DFT results

G0W0@r2SCAN+U gives rhombohedral chromia (R-3c, rhombohedral) (on the r2SCAN+U structure) a computed least direct gap of 3.94 eV. Experimentally, Cr2O3 (corundum, R-3c) has a smallest direct gap of 3.2 eV (film, 300 K, UV-Vis-IR absorption).